Calculated properties

CSi3 (P3m1, trigonal), +3.6% shear deformation between [0001] and [1-100] | GFN1-xTB (tight binding) | density of states within about 0.2 eV of the Fermi level 0.049 states/eV per atom | energy relative to the unstrained cell 3.392 meV/atom | shear stress 1.836 GPa
FeGa3 (P42/mnm), -1.2% biaxial strain in the (001) plane | PBEsol | volume 15.4 Å³/atom [experiment: unstrained FeGa3 (P42/mnm): volume = 16.12 Å³/atom (diffraction)]
In2GaAlN4 (P3m1, trigonal), biaxially strained by +0.5% in the (11-20) plane | PBE | lattice constant a 3.377 Å | lattice constant c 11.12 Å | density 5.808 g/cm³ | mean distance to the nearest neighbour 1.996 Å | shortest distance from In to its first shell of neighbours 2.124 Å | longest distance from In to its first shell of neighbours 2.214 Å
Mg2TiGeSe6 (R3) | MACE-MPA-0 (machine-learned potential) | elastic constant C11 72.96 GPa | elastic constant C12 53.38 GPa | elastic constant C13 31.04 GPa | elastic constant C33 58.97 GPa | elastic constant C44 7.38 GPa
CoNi4Si10 (R-3m, rhombohedral) | PBE | volume 13.3 Å³/atom
CdHgSSe (R3m, rhombohedral), under 1 GPa | PBEsol | lattice constant a 4.210 Å | lattice constant c 20.64 Å | density 6.667 g/cm³ | mean distance to the nearest neighbour 2.555 Å | shortest distance from Hg to its first shell of neighbours 2.530 Å | longest distance from Hg to its first shell of neighbours 2.622 Å
B1 lead monotelluride, biaxially strained by +2% in the (001) plane | WC | volume 34.6 Å³/atom [experiment: unstrained PbTe (Fm-3m): volume = 33.36 Å³/atom (120 K, diffraction)]
hexagonal Mg2Ni | MACE-MPA-0 (machine-learned potential) | volume 17.3 Å³/atom [experiment: volume = 17.17 Å³/atom (diffraction)]